monoclinic PbZrO₃ (P2₁/m), uniaxially strained by +2.4% along [010] by HSE06 => mean atomic volume 14 Å^3/atom; vs measured: unstrained PbZrO3 (Pbam): volume 14.27 Å³/atom (100 K, diffraction)
monoclinic Ga₇P₂As₃Sb₂ (Cm) by PET-MAD-S 1.6+D3(BJ) (machine-learned potential) => mean atomic volume 23 Å^3/atom
tetragonal Zr₂PdAu₃ (P4mm) by MACE-MPA-0 (machine-learned potential) => mean atomic volume 19 Å^3/atom
cubic CsTlRuBr₆ (F4̄3m) by r2SCAN => mean atomic volume 32 Å^3/atom
monoclinic Na₂BaSrB₂O₆ (C2/m), 40% unlike-species pairs, C2/m ordering by PBEsol => mean atomic volume 13 Å^3/atom
tetragonal YScAu₂Cd₂ (P4/mmm), (110) in-plane biaxial strain of -1.5% by SevenNet-0 (machine-learned potential) => mean atomic volume 21 Å^3/atom
α-B (R3̄m), (112̄0) in-plane biaxial strain of +1.6% by PET-OMAD-S (machine-learned potential) => mean atomic volume 7 Å^3/atom; vs measured: unstrained B (R-3m): volume 7.32 Å³/atom (diffraction)
YAlO3 (Pnma) by r2SCAN => mean atomic volume 10 Å^3/atom; vs measured: YAlO3 (P63/mmc): volume 12.34 Å³/atom (diffraction)
orthorhombic SiI₃F (Pnma), pressure: 4.5 GPa by r²SCAN+rVV10 => mean atomic volume 29 Å^3/atom
rhombohedral Fe₆InSi (R3̄m) by r2SCAN => mean atomic volume 13 Å^3/atom
hexagonal Hf₂CAs (P6₃/mmc) by PBEsol => mean atomic volume 15 Å^3/atom
rhombohedral SrGa₂As₂ (R3̄m) by PBEsol => mean atomic volume 24 Å^3/atom
orthorhombic Hf₂BiSb₃ (Fmm2) by r2SCAN => mean atomic volume 24 Å^3/atom
tetragonal V₄TaC₅ (I4/m) by PET-OMat-S (machine-learned potential) => mean atomic volume 10 Å^3/atom
CsGeBi (P63mc) by GAM => mean atomic volume 44 Å^3/atom
tetragonal Ni₃Pt₄Cu (P4/mmm), pressure: 10 GPa by HSE06 (remark: doubtful) => mean atomic volume 13 Å^3/atom
trigonal RhNi₄Al₅ (P3m1), pressure: 2 GPa by r2SCAN => mean atomic volume 13 Å^3/atom
monoclinic C₂N₂O₆S₂ (C2/c), pressure: 6 GPa by PET-OMat-S+D3(BJ) (machine-learned potential) => mean atomic volume 11 Å^3/atom
orthorhombic Co₆CuAg (Pmm2), pressure: 2.5 GPa by EAM (force field) => mean atomic volume 12 Å^3/atom
tetragonal Mn₃Co₃Ni (I4mm) by PBEsol (remark: not the ground state) => mean atomic volume 10 Å^3/atom
ReWCr10 (P-1), +2% biaxial strain in the (001) plane by PET-OMat-S (machine-learned potential) => mean atomic volume 13 Å^3/atom
monoclinic Si₂H₈NO₂P (P2₁/c) by r²SCAN+D3(BJ) (remark: doubtful: it relaxed to a cell whose proportions differ from the given one's by over 8%) => mean atomic volume 11 Å^3/atom
orthorhombic Tl₂PdF₃I (Amm2) by HSE06 => mean atomic volume 24 Å^3/atom
A15 Nb₃Al (Pm3̄n), uniaxially strained by -1% along [001] by HISS => mean atomic volume 17 Å^3/atom